Calculated properties

[r2SCAN+rVV10] CoRuF₆ (R3̄), at 3 GPa (remark: doubtful: the run may have ended in a false, metastable or unconverged electronic or spin state): electronic DOS in a window of about ±0.2 eV centered on the Fermi energy = 0.544 states/eV per atom, degree of spin polarisation around EF = -100 %
[r²SCAN] Cs₂AgBiBr₆ (Fm3̄m), +1.5% biaxial strain in the (001) plane, other dimensions held: energy relative to the unstrained structure = 2.513 meV per atom, mean in-plane stress (negative in compression) = 0.760 GPa
[r²SCAN] PdNiGe (P4/nmm), -0.75% biaxial strain in the (110) plane: volume = 13.4 Å3/atom
[HSE06] Sr₂ScAlO₆ (Fm3̄m): calculated band gap Eg = 0.00 eV
[PBEsol] Co₅IrNi₃ (P31m): magnetic moment per atom = 1.11 μB/atom
[PBEsol] Ca2ScO3 (Immm): speed of sound (longitudinal, polycrystalline) = 8.277 km s⁻¹, transverse sound velocity vt of the polycrystalline aggregate = 4.967 km s⁻¹, elastic-constant Debye temperature TD = 707.1 K
[PBEsol] CuPdSn₈ (C222): electronic DOS in a window of about ±0.2 eV centered on the Fermi energy = 0.409 states/eV per atom, VRH shear modulus G = 23.92 GPa, E_VRH = 63.96 GPa, polycrystalline Poisson's ratio ν (Hill average) = 0.337, speed of sound (longitudinal, polycrystalline) = 3.501 km s⁻¹, transverse sound velocity vt of the polycrystalline aggregate = 1.736 km s⁻¹
[r2SCAN+rVV10] HfZrS₂Te₂ (P3̄m1), +1.5% biaxial strain in the (0001) plane, other dimensions held: lowest optical phonon frequency at Γ (imaginary shown as negative) = 23.55 cm⁻¹
[DSH] ordered PbS₀.₅Se₀.₅ (I4₁/amd), at 2 GPa: calculated minimum direct band gap = 0.408 eV; vs experiment: PbS0.5Se0.5 (alloy, Fm-3m) at ambient pressure: band gap = 0.33 eV (300 K)
[PET-OMAD-S (machine-learned potential)] MoSi2 (Cmcm): volume = 13.4 Å3/atom; vs experiment: MoSi2 (I4/mmm): volume = 13.42 Å³/atom (diffraction)
[r²SCAN] YHfN₂ (R3̄m): ΔHf = -1.99 eV atom⁻¹
[r2SCAN+D3(BJ)] ZrTiPtS6 (P3m1): harmonic average of the effective mass of holes over crystal directions = 1.256 m_e
[vdW-DF-cx] MgLaAgAu (R3m): electronic DOS in a window of about ±0.2 eV centered on the Fermi energy = 0.683 states/eV per atom, mean Fermi velocity ⟨vF⟩ = 5.129 10⁵ m/s
[WC] NiSi (Pmmn), +1.12% shear strain between [001] and [010]: calculated band gap Eg = 0.00 eV; vs experiment: unstrained NiSi (Pnma): band gap = 0 eV (a metal, no gap)
[PBEsol] CaPdAg4 (F-43m), +1% biaxial strain in the (111) plane, other dimensions held: electronic DOS in a window of about ±0.2 eV centered on the Fermi energy = 0.268 states/eV per atom, energy relative to the unstrained structure = 2.436 meV per atom, mean in-plane stress (negative in compression) = 2.041 GPa
[r²SCAN] ordered InSb₀.₇₅As₀.₂₅ (P3m1): crystallographic density Dx = 5.569 g/cc, average nearest-neighbor distance = 2.764 Å, unit-cell parameter a = 4.548 Å, c-axis lattice parameter = 14.97 Å, average distance from the Sb site to its 4 nearest neighbors = 2.818 Å
[SCAN+rVV10] HgGa₄As₄Se (R3m): ΔHf = -0.32 eV atom⁻¹
[HSE06] VMoSb₄ (Cm): electronic DOS in a window of about ±0.2 eV centered on the Fermi energy = 0.259 states/eV per atom
[HSE06] PtPdAgSb (F4̄3m): lowest optical phonon frequency at Γ (imaginary shown as negative) = 97.18 cm⁻¹
[PET-OMAD-S (machine-learned potential)] Ag2CdSiSe3Te (Cm): compression modulus = 50 GPa
[LDA] Ga2AlTe3 (C2/m), -1.2% uniaxial strain along [010]: calculated minimum direct band gap = 1.259 eV
[HSE06] double perovskite Ba₂ScNbO₆: ΔHf = -3.30 eV atom⁻¹
[r²SCAN] Ti3Pd5 (P4/mmm), -0.8% biaxial strain in the (110) plane: electronic DOS in a window of about ±0.2 eV centered on the Fermi energy = 0.602 states/eV per atom, energy relative to the unstrained structure = 1.994 meV per atom, mean in-plane stress (negative in compression) = -2.709 GPa
[r²SCAN] MgCd₃SeTe₃ (R3m): ΔHf = -0.75 eV atom⁻¹